First-principles data

1. Cd3Hg3SSe5 [P3m1, No. 156]: PBE (remark: without LO-TO splitting) highest zone-center phonon 237 cm⁻¹
2. Pb2AlTaO6 [P4/mmm, No. 123], +1% biaxial strain in the (001) plane, other dimensions held: PBE (remark: doubtful) electron effective mass 0.44 electron masses
3. ordered InTe0.5Se0.5, ultrathin sheet: r²SCAN (remark: doubtful) electron affinity 4.08 eV
4. ScSbS3, ultrathin sheet: PBE electron affinity 4.30 eV
5. diamond cubic Si [Fd-3m]: LDA calculated smallest direct gap 2.538 eV; vs measured: smallest direct gap 3.29 eV (single crystal, 300 K, low-field Schottky-barrier electroreflectance)
6. InSbSeTe2, ultrathin sheet: LDA (remark: doubtful) ionization energy 5.13 eV
7. ZrMoN2 [R-3m, No. 166], +1.8% shear strain between [11-20] and [0001]: PBEsol density of states within about 0.2 eV of the Fermi level 0.551 states/eV per atom, mean Fermi velocity 4.747 10⁵ m/s
8. YAlSe3 [R3c]: PBE hole mass (harmonic mean over directions) 0.313 m_e
9. Y2Fe5Ni5 [Amm2, No. 38], +3% biaxial strain in the (001) plane: PBE volume 14.6 Å³ per atom
10. LuMn2AlAs [I4mm, No. 107]: r²SCAN density of states within about 0.2 eV of the Fermi level 0.541 states/eV per atom, spin polarisation near the Fermi level -26.85 %, largest spin moment on one atom 2.590 μB
11. Pb2TiNbO6 [P4/mmm, No. 123]: SevenNet-l3i5 (machine-learned potential) lowest optical phonon at the zone centre (negative if imaginary) -39.23 cm⁻¹
12. HfTiSi2 [Pmn21], -1% uniaxial strain along [100]: PBEsol volume 15.5 Å³ per atom